Simulation summary

wurtzite BP in P63mc, +2% biaxial strain in the (0001) plane by PBE -> V/N 12.2 Å3/atom [experimental value: unstrained BP (F-43m): volume 11.77 Å³/atom (diffraction)]
LuInGaAlO6 in Cm, #8, -1.2% uniaxial strain along [010] by PBE -> V/N 11.8 Å3/atom